DFT results

Fe4Co3PtB4 (Amm2) was studied in MS1, where its reflectance at 589 nm equals 55.28 %, its refractive index at 589 nm equals 3.549, its extinction coefficient at 589 nm equals 3.325, its refractive index at 193 nm equals 1.768 and its extinction coefficient at 193 nm equals 1.967.
Within optB88-vdW, VHfCN (R3m) is found to have a formation energy of -1.2 eV per atom.
Within AM05, CuInBr4 (I-4) is found to have a shear modulus (Hill average) of 4.21 GPa, a Young's modulus (Hill average) of 10.02 GPa, an elastic constant C11 of 8.47 GPa, an elastic constant C12 of 0.98 GPa and an elastic constant C13 of 5.62 GPa.
Rh3Zn (Imm2) (+1.5% biaxial strain in the (100) plane) was studied in r²SCAN, where its longest distance from Zn to its first shell of neighbours equals 2.753 Å and its strain normal to the (100) plane equals -1.069 %.
Within GGA-PBEsol, Nb2SbO7F (Cmmm) (+3% biaxial strain in the (001) plane, other dimensions held) is found to have a theoretical smallest direct gap of 1.481 eV.
BaLaAlO4 (I4mm) was studied in ωB97X, where its theoretical smallest direct gap equals 9.386 eV.
Within GGA-PBEsol, CsRbNaYCl6 (F-43m) (-2.4% biaxial strain in the (001) plane, other dimensions held) (remark: doubtful) is found to have a hole mass (harmonic mean over directions) of 1.567 m_e.
Within evGW0@r²SCAN, CaAg2SnSe4 (I-42m) is found to have a theoretical band gap of 1.6 eV.
Within WC, Cu2Cr3SbSe8 (R-3m) (spins up-up-down) is found to have a theoretical band gap of 0.0 eV.
Fe3SnS2 (P6_3/mmc) was studied in HSE, where its theoretical band gap equals 0.0 eV.
Within PET-MAD-S 1.6 (machine-learned potential), ZrTi5AlAs2 (Amm2) is found to have a shear modulus (Hill average) of 65.54 GPa, a Young's modulus (Hill average) of 168.2 GPa, a Poisson's ratio (Hill average) of 0.283, a longitudinal speed of sound in a polycrystal of 6.301 km/s, a transverse speed of sound in a polycrystal of 3.464 km/s and an elastic Debye temperature of 445.9 K.
ZnCu7 (Fm-3m) was studied in GFN1-xTB (tight binding) (remark: without LO-TO splitting), where its highest zone-center phonon equals 138 cm⁻¹.
CaLu2TiP4 (P2/m) was studied in MACE-MPA-0 (machine-learned potential), where its bulk modulus equals 87 GPa.
InSbTe2 (C2/m) was studied in r²SCAN, where its volume equals 38 Å³ per atom.
Ti8CoIr (P2_1/m) (+2.25% shear strain between [001] and [100]) was studied in GGA-PBEsol, where its density of states within about 0.4 eV of the Fermi level equals 1.266 states/eV per atom, its energy relative to the unstrained cell equals 1.543 meV/atom and its shear stress equals 1.437 GPa.
Within r²SCAN+D3(BJ), TaMoWReSe8 (Pmm2) is found to have a formation energy of -0.6 eV per atom.
Mn3Cu2Ag3 (Immm) was studied in PBEsol+DMFT, where its largest lasting moment of a d shell in the paramagnet equals 3.890 μB and its largest instantaneous moment of a d shell equals 3.963 μB.
In3B2AsSb4 (Imm2) was studied in GGA-PBEsol, where its reflectance at 589 nm equals 39.31 %, its refractive index at 589 nm equals 3.730, its extinction coefficient at 589 nm equals 1.487, its refractive index at 193 nm equals 0.916 and its extinction coefficient at 193 nm equals 2.320.
Within PET-OMat-S (machine-learned potential), Cu2SnBi (P-3m1) (P-3m1 order with 50% unlike pairs) is found to have a volume of 21 Å³ per atom.
AgZn2GaS4 (Ama2) was studied in N12-SX, where its theoretical band gap equals 1.6 eV.
Within GGA-PBEsol, full-Heusler MnRh2Si is found to have a bulk modulus of 238 GPa.
ordered Hg0.5Zn0.5S0.5Se0.5 (P2/m) was studied in PET-OMat-S (machine-learned potential), where its bulk modulus equals 63 GPa.
Sc3AuIn2 (P4/mmm) was studied in MACE-MPA-0 (machine-learned potential), where its volume equals 22 Å³ per atom.
C18H10S4 (P-1) (at 6 GPa) was studied in r²SCAN+rVV10, where its hole mass (harmonic mean over directions) equals 0.657 m_e.
Mn2Mo2Cr3Ru (Pmmm) was studied in PBEsol+DMFT, where its largest lasting moment of a d shell in the paramagnet equals 2.809 μB and its largest instantaneous moment of a d shell equals 3.185 μB.
Nb2As2P (Cm) was studied in PET-OMat-S (machine-learned potential), where its lowest optical phonon at the zone centre (negative if imaginary) equals 102.4 cm⁻¹.
La2YBiTe2 (Imm2) (-2.4% uniaxial strain along [001]) was studied in TM, where its theoretical band gap equals 0.0 eV.
Y6WO12 (R-3) was studied in DD-RSH-CAM, where its onset of strong absorption (10 per μm) equals 5.950 eV, its reflectance at 589 nm equals 10.47 %, its refractive index at 589 nm equals 1.956, its extinction coefficient at 589 nm equals 0.000, its refractive index at 193 nm equals 2.616 and its extinction coefficient at 193 nm equals 0.752.
AsNO (I2_12_12_1) was studied in r²SCAN, where its transverse speed of sound in a polycrystal equals 2.783 km/s and its elastic Debye temperature equals 373.7 K.
Within r²SCAN, ordered Ge0.5Sn0.5Hf3C3 (R3m) is found to have a density of 9.299 g/cm³, a mean distance to the nearest neighbour of 2.183 Å, a lattice constant a of 3.520 Å, a lattice constant c of 66.60 Å and a mean distance from the Hf site to its first shell of neighbours of 2.158 Å.
InSeCl (P3m1) was studied in WC, where its electron effective mass equals 0.23 electron masses.
As measured, C17H22B10 (P-1) has a volume of 9.63 Å³/atom (293 K, diffraction). C17H22B10 (P-1) was studied in PET-OMat-S+D3(BJ) (machine-learned potential), where its volume equals 9 Å³ per atom.